DFT results

compound & symmetry & case & theory & remark & result & observed \\
\hline
Y2PtZn & P4/mmm & on the lattice of Y2NiZn & PBEsol & - & electronic density of states near the Fermi level (within about 0.2 eV) 0.634 states/eV per atom; average Fermi velocity 4.170 10⁵ m/s; Voigt–Reuss–Hill shear modulus 45.04 GPa; aggregate Young's modulus Y (VRH) 118.5 GPa; elastic modulus C$_{11}$ 161.8 GPa; elastic modulus C$_{12}$ 90.03 GPa & - \\
Zr$_4$AsSe$_5$ & C2/m, #12 & +2.4% biaxial strain in the (001) plane, other dimensions held & HSE06 & - & electronic density of states near the Fermi level (within about 0.2 eV) 0.324 states/eV per atom; E$_{strain}$ 14.39 meV per atom; average of the two in-plane principal stresses (tension taken as positive) 3.853 GPa & - \\
Co$_2$AgTi & P4/mmm, #123 & - & mBEEF & doubtful: it relaxed to a cell whose proportions differ from the given one's by over 8% & electronic density of states near the Fermi level (within about 0.2 eV) 0.560 states/eV per atom; average Fermi velocity 3.568 10⁵ m/s; spin polarization near E$_F$ 0.70 %; max. atomic spin moment m$_s$ 1.587 μB & - \\
Cu$_4$Ti$_3$ & I4/mmm, #139 & -0.8% uniaxial strain along [001] & r²SCAN & - & unit-cell edge length a 3.124 Å; c lattice constant 19.68 Å; ρ 6.881 g/cm3; average distance from each atom to its closest neighbor 2.576 Å; shortest Cu–neighbor distance in the first coordination shell 2.540 Å; maximum first-shell Cu–neighbour separation r$_{max}$ 3.124 Å & unstrained Cu4Ti3 (Cu4Ti3 type, I4/mmm): a = 3.126 Å \\
KHSe & P2$_1$/m, #11 & - & BEEF-vdW & doubtful: it relaxed to a cell whose proportions differ from the given one's by over 8% & average volume per atom 27.9 Å^3/atom & - \\
bismuth monotelluride & F$\bar{4}$3m, #216 & - & PBEsol & - & average volume per atom 44.9 Å^3/atom & BiTe (P-3m1): volume = 33.89 Å³/atom (diffraction) \\
CrBaSe$_3$ & Pm$\bar{3}$m, #221 & on the lattice of BaMoSe3 & r²SCAN & - & incompressibility 54 GPa & - \\
ZnPdO$_2$ & R$\bar{3}$m, #166 & - & PBEsol & - & average volume per atom 11.4 Å^3/atom & - \\
In$_2$La$_6$C & Fm$\bar{3}$m, #225 & at 1.5 GPa & MACE-MPA-0 (machine-learned potential) & - & average volume per atom 29.0 Å^3/atom & - \\
AlTaHf & P6$_3$/mmc, #194 & on the lattice of HfZrAl & r²SCAN & - & Voigt–Reuss–Hill shear modulus 59.72 GPa; aggregate Young's modulus Y (VRH) 149.5 GPa; elastic modulus C$_{11}$ 193.8 GPa; elastic modulus C$_{12}$ 89.91 GPa; elastic modulus C$_{13}$ 29.03 GPa; elastic modulus C$_{33}$ 220.3 GPa & - \\
Ag$_4$Au$_4$Ge & I4/mmm, #139 & - & r²SCAN & - & incompressibility 119 GPa & - \\
SnCl2F & I4/mmm & at 4 GPa & HSE06 & - & electron band mass 0.27 m0 & - \\
Cd$_6$MgS$_7$ & R3m, #160 & - & HSE06 & - & calculated energy band gap 2.35 eV & - \\
K2Tl3 & I4/mmm & - & r²SCAN & doubtful & electronic density of states near the Fermi level (within about 0.2 eV) 0.199 states/eV per atom & - \\
ZnPbSeTe & P2/m, #10 & - & r²SCAN & - & ρ 7.530 g/cm3; average distance from each atom to its closest neighbor 2.852 Å; unit-cell edge length a 7.193 Å; unit cell dimension b 4.205 Å; c lattice constant 7.357 Å; conventional-cell β 108.2 ° & - \\
C$_5$H$_5$F$_3$Zr & P2$_1$/m, #11 & at 1.5 GPa & LMBJ & - & calculated direct band gap 5.154 eV & - \\
Nb4Se3S5 & Cm & Cm order with 58% unlike pairs & OFR2 & - & electronic density of states near the Fermi level (within about 0.4 eV) 0.541 states/eV per atom & - \\
SnCuCoSc & F$\bar{4}$3m, #216 & - & TASK & - & electronic density of states near the Fermi level (within about 0.2 eV) 0.687 states/eV per atom; average Fermi velocity 3.570 10⁵ m/s & - \\
WCo$_2$Ge$_3$ & P$\bar{4}$m2, #115 & - & r²SCAN & - & incompressibility 179 GPa & - \\
Ni$_4$CoFe$_3$ & C2/m, #12 & on the lattice of Fe3CoPd4 & PBEsol & - & average distance from each atom to its closest neighbor 2.613 Å; mean bond length between the Ni site and its 12 nearest neighbours 2.643 Å & - \\
PdSiSe$_3$ & C2/m, #12 & -1% uniaxial strain along [100] & GW (G₀W₀@r2SCAN) & - & calculated direct band gap 2.260 eV & - \\
MoV$_2$O$_6$ & P$\bar{3}$1m, #162 & +2.4% biaxial strain in the (0001) plane & PBEsol+DMFT & - & max. long-lived d moment (PM state) 1.732 μB; max. instantaneous d moment 2.097 μB & - \\
SrPdCuAsSb & P4/nmm & - & PBEsol+DMFT & - & max. long-lived d moment (PM state) 0.019 μB; max. instantaneous d moment 0.666 μB; quasiparticle mass enhancement 1.012 & - \\
InSc$_4$YN$_6$ & P3m1, #156 & - & r²SCAN & - & average volume per atom 12.1 Å^3/atom & - \\
PdFeF$_6$ & R$\bar{3}$, #148 & - & MVS & - & electronic density of states near the Fermi level (within about 0.2 eV) 0.425 states/eV per atom; spin polarization near E$_F$ -100 %; max. atomic spin moment m$_s$ 4.154 μB & - \\
Sn$_4$Ge$_5$Si$_5$ & R3m, #160 & -1% biaxial strain in the (0001) plane & vdW-DF2 & - & E$_{strain}$ 2.088 meV per atom; average of the two in-plane principal stresses (tension taken as positive) -1.127 GPa & - \\
CdNa$_4$As$_2$ & R$\bar{3}$m, #166 & - & PBEsol & - & elastic modulus C$_{13}$ 9.57 GPa; elastic modulus C$_{33}$ 54.39 GPa; elastic modulus C$_{44}$ 5.69 GPa; ν (Hill average) 0.287; longitudinal acoustic velocity (polycrystalline average) 3.487 km s⁻¹; isotropic aggregate V$_S$ 1.906 km s⁻¹ & - \\
DyInCu3Au & R3m & - & HSE06 & - & total magnetic moment per atom 0.84 Bohr magnetons per atom & - \\
Al2SiO5 & Cmcm & on the lattice of Al2TiO5 & PBEsol & - & average distance from each atom to its closest neighbor 1.821 Å; mean bond length between the Si site and its 6 nearest neighbours 1.863 Å & - \\
ScYLa$_2$O$_6$ & P$\bar{6}$m2, #187 & - & B3PW91 & - & calculated direct band gap 3.410 eV & - \\
Zr4InBi & Cmmm & +1% biaxial strain in the (100) plane & r²SCAN & - & unit-cell edge length a 5.267 Å; unit cell dimension b 9.950 Å; c lattice constant 5.345 Å; ρ 8.165 g/cm3; average distance from each atom to its closest neighbor 3.097 Å; shortest Zr–neighbor distance in the first coordination shell 3.091 Å & - \\
NiCo$_3$Fe$_{12}$ & Pm$\bar{3}$m, #221 & - & r²SCAN & - & total magnetic moment per atom 2.41 Bohr magnetons per atom & - \\